[PET-MAD-S 1.6 (machine-learned potential)] Na2AsPS4 (#1), under uniaxial strain of +1% in the [001] direction: volume = 24 Å³/atom
[r2SCAN+D4] LaBiAl2O6 (#146): volume = 11 Å³/atom
[optB88-vdW] Ni2AuZn3 (#123): volume = 14 Å³/atom
[DFT-r2SCAN] Li3BiS4 (#121) (remark: without LO-TO splitting): highest zone-center phonon = 387 cm-1
[DFT-r2SCAN] Co3Al2Ge2 (#71), at the lattice parameters of Co3Ga2Ge2: density of states within about 0.2 eV of the Fermi level = 0.434 states/eV per atom
[HSE12s] MgZr2Au (#99): density of states within about 0.2 eV of the Fermi level = 0.311 states/eV per atom, mean Fermi velocity = 5.859 10⁵ m/s
[PET-OMat-S (machine-learned potential)] Ga3Al2AsSb4 (#44) (remark: without LO-TO splitting): highest zone-center phonon = 333 cm-1
[PET-OMat-S (machine-learned potential)] CuAgZnSiSe4 (#82): formation energy = -0.4 eV/atom
[DFT-PBEsol] Ga2STe2 (Cc) (remark: doubtful): mean electronic relative permittivity = 9.066, long-wavelength refractive index (mean over directions) = 3.011
[DFT-HSE06] Pt2Ag (#139): density of states within about 0.2 eV of the Fermi level = 0.765 states/eV per atom, mean Fermi velocity = 4.912 10⁵ m/s
[DFT-HSE06] Mg2Co3In (#65) (remark: doubtful): volume = 17 Å³/atom
[DFT (LDA)] RbLi2Bi (#160), at the lattice parameters of RbLi2Sb: density of states within about 0.2 eV of the Fermi level = 0.057 states/eV per atom
[DFT-r2SCAN] IrSn2 (#225): volume = 22 Å³/atom [lab value: volume = 21.22 Å³/atom (diffraction)]
[DFT-PBEsol] CaAg3Zn2 (#191) (remark: without LO-TO splitting): highest zone-center phonon = 216 cm-1
[DFT-PBEsol] InAl5P3Sb3 (#156): bulk modulus = 61 GPa
[DFT-r2SCAN] Y6InBiO2 (#225), under uniaxial strain of +0.5% in the [110] direction: volume = 22 Å³/atom